Formula, Space group, Case, Functional, Remark, Result, measured
marinite Li2MnS2O8, -, -, PBE+U, -, maximum local spin moment 4.660 Bohr magnetons, "ordered moment 4.59 μB (for Mn, 1.85 K, neutron powder diffraction)"
Ni3AuSn2, P-3m1, -, MACE-MPA-0 (machine-learned potential), without LO-TO splitting, top zone-centre optical mode 187 cm⁻¹, -
rock-salt ZrC, -, -, PET-MAD-S 1.6 (machine-learned potential), -, atomic volume 13.2 Å³/atom, "volume 12.98 Å³/atom (298 K, diffraction)"
Ga2AlP3, P3m1, on the lattice of In2AlP3, DFT-PBEsol, -, average nearest-neighbor distance 2.484 Å; average distance from the Ga site to its 4 nearest neighbors 2.487 Å, -
BiAsSe2Te, -, sheet, DFT-PBE, -, in-plane ⟨Y2D⟩ 56.69 N/m, -
CoRh2O4, Fd-3m, -, DFT-PBEsol, -, total magnetic moment per atom 0.43 Bohr magnetons per atom, -
HfVSe4, Pc, +0.75% biaxial strain in the (001) plane, DFT (LDA), -, total magnetic moment per atom 0.17 Bohr magnetons per atom, -
Heusler Co2MnSi, Fm-3m, +6.75% shear strain between [110] and [001], AM05, -, total magnetic moment per atom 1.25 Bohr magnetons per atom, "unstrained Co2MnSi (L21, Fm-3m): saturation moment per atom 1.2 μB (polycrystal, bulk sample)"
AlGaCO, R3m, at 5 GPa, DFT-PBEsol, -, length of lattice vector a 3.221 Å; cell parameter along the c axis 15.34 Å; mass density 4.506 g/cm3; average nearest-neighbor distance 1.914 Å; minimum first-shell coordination distance d_min of C 1.903 Å; distance from carbon to the furthest atom in its first coordination sphere 1.903 Å, -
Pb3Si2C3, Amm2, -, PW91, -, electronic density of states near the Fermi level (within about 0.2 eV) 0.420 states/eV per atom, -
TiBiI, P3m1, at 1 GPa, r²SCAN+rVV10, -, atomic volume 27.4 Å³/atom, -
Al2AsSb, P-4m2, -, DFT-PBEsol, without LO-TO splitting, top zone-centre optical mode 355 cm⁻¹, -
GaInN2, R3m, -, MS2, -, atomic volume 13.4 Å³/atom, -
InS, -, "ultrathin sheet, +1% biaxial strain in its plane", DFT-PBE, -, E_vac − E_CBM 3.79 eV, -
CrTiN2, P4/mmm, "-3% uniaxial strain along [001], other dimensions held", DFT-PBE, -, average nearest-neighbor distance 2.028 Å; minimum first-shell coordination distance d_min of Cr 2.028 Å; distance from chromium to the furthest atom in its first coordination sphere 2.105 Å, -
TiVO4, I-4m2, +1.5% biaxial strain in the (001) plane, DFT (LDA), -, total magnetic moment per atom 0.14 Bohr magnetons per atom, -
GdN, Fm-3m, +1% biaxial strain in the (110) plane, r²SCAN+D3(BJ), -, total magnetic moment per atom 3.50 Bohr magnetons per atom, unstrained GdN (Fm-3m): saturation moment per atom 3.5 μB
La2TiVO6, Fm-3m, -, MS2, -, electronic density of states near the Fermi level (within about 0.2 eV) 0.337 states/eV per atom; near-EF spin polarization 18.47 %; maximum local spin moment 1.829 Bohr magnetons, -
wurtzite AlSb, P63mc, -, DFT-r2SCAN, -, computed band gap Eg 1.38 eV, "AlSb (phase not stated): band gap 1.6 eV (indirect, conduction minimum at X)"
Gd3CuSnS7, P6_3, -, PBE+U, -, total magnetic moment per atom 1.75 Bohr magnetons per atom, -
Sc2H3Br3, R32, -, vdW-DF-cx, -, frequency of the lowest Γ-point optical mode (negative values denote imaginary frequencies) 102.0 cm⁻¹, -
RuNi, P3m1, -, DFT-PBE, -, electronic density of states near the Fermi level (within about 0.2 eV) 1.364 states/eV per atom; unscreened plasma energy averaged over polarisation directions 5.450 eV; ab-plane unscreened plasma frequency 5.882 eV; ωp ∥ c 4.462 eV; mean ρ0 × λ over crystal directions 6.085 10⁻¹⁶ Ω m²; ρ0λ within the basal plane 5.356 10⁻¹⁶ Ω m², -
Ge2Si5C5, Cm, at 4 GPa, revPBE+D3(BJ), "doubtful: the cells may differ in a second way, such as a distortion that only some of them made, so their differences needn't come from the stated change", electronic density of states near the Fermi level (within about 0.4 eV) 0.257 states/eV per atom, -
MgCdZn2O4, P3m1, -, DFT-PBEsol, -, computed Eg (direct) 0.269 eV, -
L12 MgAg3, -, +0.5% biaxial strain in the (001) plane, DFT-PBEsol, -, atomic volume 17.0 Å³/atom, unstrained MgAg3 (Pm-3m): volume 17.34 Å³/atom (diffraction)
Rb2TaNbO6, Pmm2, at 5 GPa, DFT-PBEsol, -, atomic volume 12.8 Å³/atom, -
InBNAs, R3m, -, DFT-PBEsol, -, mass density 6.013 g/cm3; average nearest-neighbor distance 1.834 Å; length of lattice vector a 3.455 Å; cell parameter along the c axis 17.20 Å; average distance from the In site to its 3 nearest neighbors 2.167 Å, -
Al2BN3, P3m1, at 4 GPa, DFT-r2SCAN, -, relative volume change -1.611 %, -
HfNb3O8, Immm, -, DFT-r2SCAN, -, electronic density of states near the Fermi level (within about 0.4 eV) 0.532 states/eV per atom, -
ScCuOTe, Pmm2, "+3% biaxial strain in the (001) plane, other dimensions held", SevenNet-l3i5 (machine-learned potential), -, frequency of the lowest Γ-point optical mode (negative values denote imaginary frequencies) 52.60 cm⁻¹, -
GaAlAs2, Cm, +1.6% biaxial strain in the (100) plane, DFT-PBEsol, -, reciprocal of the direction-averaged inverse hole effective mass 0.148 mₑ; energy difference ΔE with respect to the unstrained lattice 5.698 meV per atom; mean in-plane stress (negative in compression) 2.450 GPa, -
SiGe, P-3m1, -, DFT-PBEsol, -, bulk modulus B0 82 GPa, -